Simulation summary

According to r2SCAN meta-GGA, MgO (biaxially strained by -1.5% in the (111) plane) (remark: without LO-TO splitting) has a top optical phonon of 424 cm⁻¹. When unstrained MgO (rocksalt, Fm-3m) is measured, the highest zone-centre phonon is 401 cm⁻¹ (powder, IR absorption).
At the DFT (PBE) level, In2GaAlSe6 (P-6m2) (remark: without LO-TO splitting) shows a top optical phonon of 331 cm⁻¹.
According to DFT (PBE), Cd2PtLi (Fm-3m) (lattice fixed to that of LiPtIn2) (remark: without LO-TO splitting) has a top optical phonon of 280 cm⁻¹.
According to DFT (PBEsol), Al2YLaO6 (R32) (remark: without LO-TO splitting) has a top optical phonon of 752 cm⁻¹.
At the rev-vdW-DF2 level, Ta2Si (Fm-3m) (remark: without LO-TO splitting) shows a top optical phonon of 359 cm⁻¹.
According to PET-OMat-S (machine-learned potential), SnMgAu2Y2 (P3m1) (remark: without LO-TO splitting) has a top optical phonon of 252 cm⁻¹.
According to DFT (PBE), NiSi (P213) (on the lattice of IrSi) (remark: without LO-TO splitting) has a top optical phonon of 310 cm⁻¹. Experimentally, NiSi (Pnma) has a highest zone-centre phonon of 398 cm⁻¹ (film, Raman scattering at room temperature).
At the MACE-MPA-0 (machine-learned potential) level, Al2YbGdO6 (P-3m1) (remark: without LO-TO splitting) shows a top optical phonon of 700 cm⁻¹.